yttrium chromium zinc carbide Y2CrZnC (space group No. 123)
functional: DFT-r2SCAN
spectral reflectance R(λ) at 450 nm: 48 %
spectral reflectance R(λ) at 550 nm: 47 %
spectral reflectance R(λ) at 633 nm: 45 %
spectral reflectance R(λ) at 650 nm: 45 %

Ni3RuSi4 (space group Pm)
functional: DFT-r2SCAN
unscreened free-carrier plasma energy ħω_p: 3.57 eV
lowest bare plasma energy over all polarisations: 2.16 eV
position of the lowest plasmon resonance: 21.00 eV
solar absorptance of an opaque sample: 51 %
fraction of daylight transmitted by a 10-nm-thick film: 24 %
spectral extent of optical hyperbolicity: 0.22 eV

FrAg5Cl6 (space group C2/m)
functional: r2SCAN+rVV10
mean net atomic charge of Fr from Bader analysis: 0.86 e
mean net atomic charge of Ag from Bader analysis: 0.58 e
mean net atomic charge of Cl from Bader analysis: -0.63 e

chromium vanadium oxide CrV2O7 (space group No. 205)
functional: r2SCAN+U
mean net atomic charge of Cr from Bader analysis: 2.19 e
mean net atomic charge of V from Bader analysis: 2.33 e
mean net atomic charge of O from Bader analysis: -0.98 e

manganese nickel indium nitride MnNi2InN (space group No. 123)
functional: DFT-r2SCAN
real part of the dielectric function at 633 nm: 3.8
imaginary dielectric function ε2(633 nm): 16

Sc5Ni2Si (space group I4/mcm)
functional: DFT-r2SCAN
elastic constant C11: 123 GPa
elastic constant C12: 75.7 GPa
elastic constant C13: 76.3 GPa
elastic constant C33: 99.0 GPa
elastic constant C44: 44.4 GPa
elastic constant C66: 31.9 GPa

Sc14MgHf intermetallic (space group No. 123)
functional: DFT-r2SCAN
shortest Sc–Hf distance: 3.21 Å
first-neighbor distance r(Sc–Sc): 3.22 Å
shortest Sc–Mg distance: 3.29 Å

Zr4AuGa intermetallic (space group No. 124)
functional: DFT-r2SCAN
unscreened free-carrier plasma energy ħω_p: 2.98 eV
lowest bare plasma energy over all polarisations: 2.40 eV
position of the lowest plasmon resonance: 15.72 eV
−ε1/ε2 at 633 nm: 0.17
solar absorptance of an opaque sample: 39 %
fraction of daylight transmitted by a 10-nm-thick film: 26 %

CaAg4Cl6 (space group Cm)
functional: r2SCAN+rVV10
hull distance: 71 meV atom⁻¹
cohesion energy: 3.25 eV per atom
crystal density: 4.53 g/cm^3

yttrium indium gallium sulfide YIn2GaS6 (space group No. 15)
functional: r2SCAN+rVV10
electron effective mass mn* (density of states): 0.80 mₑ
Nc at 300 K: 1.8e+19 cm^-3
energy difference between the first and second conduction bands: 0.26 eV
hole mass: 1.0 mₑ
density-of-states mass md* for holes: 1.2 mₑ
effective density of states in the valence band at 300 K: 3.4e+19 cm^-3

niobium iron phosphide NbFeP2 (space group No. 62)
functional: DFT-r2SCAN
log-log slope of magnetic moment versus volume: 2.42
B: 159 GPa

La2ScIn intermetallic (space group No. 123)
functional: DFT-r2SCAN
first-neighbor distance r(La–La): 3.41 Å
shortest Sc–In distance: 3.41 Å

ditantalum carbide (space group No. 58)
functional: DFT-r2SCAN
ε″ (interband, 0.5 eV): 47
ε″ (interband, 0.75 eV): 39
ε″ (interband, 1 eV): 33
ε″ (interband, 1.25 eV): 27
ε″ (interband, 1.5 eV): 24
ε″ (interband, 2 eV): 19

C16H20MnN8O6 (space group P-1)
functional: DFT-HSE06
calculated electronic band gap: 1.84 eV

Rb5GeP3 (space group No. 62)
functional: r2SCAN+rVV10
calculated Eg^dir: 1.22 eV

Pt9AuGa2 intermetallic (space group No. 123)
functional: DFT-r2SCAN
ε″ (interband, 0.5 eV): 88
ε″ (interband, 0.75 eV): 59
ε″ (interband, 1 eV): 38
ε″ (interband, 1.25 eV): 32
ε″ (interband, 1.5 eV): 29
ε″ (interband, 2 eV): 32

Nb5Zn (space group Cmmm)
functional: DFT-r2SCAN
calculated electronic band gap: 0.00 eV

beryllium monoxide (space group No. 223)
functional: DFT-r2SCAN
hull distance: 114 meV atom⁻¹
cohesion energy: 6.18 eV per atom
crystal density: 2.49 g/cm^3
measured: BeO (P63mc): cohesive energy 6.09 eV per atom; BeO (alpha, hexagonal, P63mc): density 3 g/cm³

Os2As3P (space group No. 6)
functional: DFT-HSE06
calculated Eg^dir: 1.63 eV
calculated Eg (with SOC): 1.10 eV
calculated direct gap Eg,dir with spin-orbit coupling included: 1.50 eV

Cr2O3 (space group Ia-3)
functional: r2SCAN+U
V/N: 10.0 Å3/atom
measured: Cr2O3 (R-3c): volume 9.62 Å³/atom (diffraction)

La3IrAl3Si2 (space group P-62m)
functional: DFT-r2SCAN
K0: 83 GPa

NaGdP4O12 (space group No. 14)
functional: DFT-r2SCAN
electric field gradient Vzz at Na: 0.71 ×10²¹ V/m²
electric field gradient asymmetry η at the sodium nucleus: 0.71
abs(CQ) for Na: 1.78 MHz
maximum sodium nuclear quadrupole resonance (NQR) frequency: 0.962 MHz
electric field gradient Vzz at Gd: 11.1 ×10²¹ V/m²
electric field gradient asymmetry η at the gadolinium nucleus: 0.64

hafnium vanadium boride HfV4B2 (space group No. 65)
functional: DFT-r2SCAN
elastic constant C11: 294 GPa
elastic constant C12: 96.8 GPa
elastic constant C13: 221 GPa
elastic constant C22: 434 GPa
elastic constant C23: 88.3 GPa
elastic constant C33: 287 GPa

potassium lanthanum silver antimonide KLaAg2Sb2 (space group No. 164)
functional: r2SCAN+rVV10
basal-plane hole effective mass: 0.12 mₑ
c-axis hole effective mass: 2.7 mₑ